DFT results

Within PET-OMat-S (machine-learned potential), a neutral Hf-site vacancy (V_Hf) in TiHfN (Pmn21, no. 31) (24-atom cell, chemical potentials of the pure elements) is found to have a defect formation enthalpy ΔHf of 3.5 eV.

TiSi2TaC4 (P3m1, no. 156) was studied in PET-OMat-S (machine-learned potential), where its bulk modulus equals 184 GPa.

Within DFT-PBE, a (110) film of PtNiSi2 (about 9 Å thick, with Ir for the outermost Ni) is found to have a workfunction of 4.9 eV.

A neutral Ge-on-C antisite defect (Ge_C) in Si2CGe (Pmn21, no. 31) (supercell size: 32 atoms) was studied in DFT-PBE, where its mean radial displacement of the defect's first coordination shell (positive outward) equals 0.335 Å and its largest displacement of a host atom equals 0.356 Å.

An atomically thin sheet of GaInS2 (R3m, no. 160) (2-layer slab) was studied in PBE+D3(BJ) (remark: doubtful), where its VBM depth below vacuum equals 6.3 eV.

A (110) slab of lithium zinc nitride (thickness ≈ 10 Å) was studied in rVV10, where its E_vac − E_CBM equals 3.5 eV.

A sheet of CuHFCl (R3m) (3 layers) was studied in PBE+D3 (remark: doubtful), where its workfunction equals 8.8 eV.

Within rev-vdW-DF2, a P atom occupying a Te lattice site (P_Te) (site 1 of 3) in MoWSeTe3 (P3m1, no. 156) (on 1 of 12 sublattice sites) (remark: doubtful: the moment doesn't fit the electron count, so bands are partly filled on this k-mesh) is found to have a net magnetic moment of the simulation cell (spin only) of 0.677 μ_B and a highest spin magnetic moment among all atomic sites of 0.094 μ_B.

Re substituting for Mo (site 2 of 2) in Mo3SnS8 (P-6m2) (8.33% Re) was studied in rev-vdW-DF2, where its unit-cell parameter a equals 3.281 Å, its c-axis lattice parameter equals 24.36 Å, its average distance from the dopant site to its 6 nearest neighbors equals 2.410 Å and its relative change in volume per atom equals 0.069 %.

A (11-20) film of MgSe (about 8 Å thick, with Te for the outermost Se) was studied in DFT (r2SCAN), where its VBM depth below vacuum equals 6.3 eV.

Zn4S3Se(010) (Cm, no. 8) (thickness t = 5.8 Å) was studied in PBE0@PBE, where its calculated smallest direct gap equals 4.527 eV.

Within HSE06@PBE, CdMgSSe (P3m1, no. 156) is found to have a calculated Eg of 2.4 eV.

Within DFT-PBE, ZnMgSiGeO6 (R3, no. 146) is found to have a calculated widest band gap in the vicinity of the Fermi level of 3.409 eV and a calculated HOMO-LUMO gap of 3.409 eV.

Within MACE-MPA-0 (machine-learned potential), Cs2Cd2I5Br (I4/mmm) is found to have a Voigt–Reuss–Hill shear modulus of 8.48 GPa, a Hill-averaged Young's modulus of 22.26 GPa, a frequency of the highest optical mode at Γ in the computed cell of 133.7 1/cm, a Poisson's ratio νH in the Hill approximation of 0.313, a longitudinal acoustic velocity (polycrystalline average) of 2.586 km/s and a transverse elastic wave velocity in the polycrystal of 1.349 km/s.

Within DFT-PBEsol, an Al atom occupying a Ni lattice site (Al_Ni) in Ni3CoSi8 (Pm-3m, no. 221) (on 1 of 6 sublattice sites) is found to have a unit-cell parameter a of 5.433 Å, an average distance from the dopant site to its 8 nearest neighbors of 2.475 Å and a relative change in volume per atom of 4.517 %.

Within DFT-PBEsol, CuNi (P4/nmm, no. 129) is found to have a V/N of 11 Å³/atom.

Within MACE-MPA-0+D3(BJ) (machine-learned potential), coloradoite (mercury(II) telluride) is found to have a V/N of 35 Å³/atom. When HgTe (F-43m) is measured, the volume is 33.85 Å³/atom (diffraction).

CuCoV (I4mm, no. 107) was studied in DFT-PBE, where its average vF equals 1.227 10⁵ m/s and its highest spin magnetic moment among all atomic sites equals 0.708 μ_B.

Within DFT-PBE, Ge3Si (P63mc, no. 186) ((0001) biaxial strain, ε∥ = -1.6%) is found to have a calculated HOMO-LUMO gap of 0.156 eV.

AgW4 (I4/mmm, no. 139) was studied in DFT-PBEsol (remark: without LO-TO splitting), where its highest Γ-point phonon frequency equals 215 1/cm.

Within rev-vdW-DF2, an atomically thin sheet of SnGeSe2 (Pmc21, no. 26) (layer count 1) (remark: doubtful) is found to have a VBM depth below vacuum of 4.9 eV.

Within DFT-PBEsol, NbTaLi2O6 (R3, no. 146) is found to have a Voigt–Reuss–Hill shear modulus of 38.99 GPa, a Hill-averaged Young's modulus of 102.1 GPa, an excess enthalpy over a mechanical mixture of R-3 LiNbO3 and R-3 LiTaO3 of 0.969 meV/atom, a Poisson's ratio νH in the Hill approximation of 0.309, a longitudinal acoustic velocity (polycrystalline average) of 4.955 km/s and a transverse elastic wave velocity in the polycrystal of 2.603 km/s.

Cs2SiF6 (Fm-3m) was studied in rSCAN, where its calculated widest band gap in the vicinity of the Fermi level equals 8.109 eV and its calculated HOMO-LUMO gap equals 8.109 eV.

Within r2SCAN+rVV10, a Si atom occupying an As lattice site (Si_As) in chalcopyrite zinc germanium diarsenide (I-42d, no. 122) (biaxial ε∥ = +3% on (001), doping level 1/16) is found to have a calculated widest band gap in the vicinity of the Fermi level of 0.283 eV and a calculated HOMO-LUMO gap of 0.000 eV. As measured, undoped ZnGeAs2 (chalcopyrite, I-42d) has a band gap of 1.15 eV (300 K).

An atomically thin sheet of GST-124 was studied in PW91, where its E_vac − E_CBM equals 4.2 eV.

Cu4Ni(10-11) (R-3m, no. 166) (thickness t = 4.3 Å) was studied in DFT-PBE, where its workfunction equals 4.6 eV.

A neutral Lu-on-Ag antisite defect (Lu_Ag) in Bi2AgIrLu2 (R3m, no. 160) (24-atom cell, chemical potentials of the pure elements) was studied in DFT-PBEsol, where its defect formation enthalpy ΔHf equals 2.6 eV.

Sn2SiGeO8 (Immm, no. 71) was studied in DFT (r2SCAN), where its electron effective mass equals 0.26 m0.

Within DFT-PBE, a neutral Ag-site vacancy (V_Ag) in B1 silver monobromide (supercell size: 32 atoms) (remark: doubtful) is found to have a net magnetic moment of the simulation cell (spin only) of 0.168 μ_B and a highest spin magnetic moment among all atomic sites of 0.016 μ_B.

A neutral Cl vacancy in CsNiCl3 (P63/mmc) (30-atom cell) was studied in DFT-PBEsol, where its net magnetic moment of the simulation cell (spin only) equals 11 μ_B and its highest spin magnetic moment among all atomic sites equals 1.414 μ_B.

A (11-20) slab of elemental bismuth (thickness ≈ 9 Å) was studied in DFT-PBEsol (remark: doubtful), where its DOS near EF (about ±0.2 eV) equals 0.264 states/eV per atom.

Within PET-OMat-S (machine-learned potential), the (100) surface of Ni2InSb (Pmn21) (5.7 Å film) is found to have a surface formation energy of 1.0 J/m2.